{"compound": "CdKP", "space_group": "P4/nmm, No. 129", "method": "GGA-PBEsol", "calculated Eg [eV]": 0.58}
{"compound": "As₂Pd₂Sr", "space_group": "Fmmm, No. 69", "method": "GGA-PBEsol", "calculated Eg [eV]": 0.00, "experiment": "As2Pd2Sr (I4/mmm): band gap 0 eV (a metal, no gap)"}
{"compound": "alpha-GeTe", "space_group": "R3m", "system": "at 1 GPa", "method": "B3PW91", "calculated Eg [eV]": 1.16, "experiment": "GeTe (distorted rock salt, R3m) at ambient pressure: band gap 0.6 eV"}
{"compound": "Ag₇Li", "space_group": "Fm3̄m, No. 225", "method": "PBE+SOC", "calculated Eg [eV]": 0.00}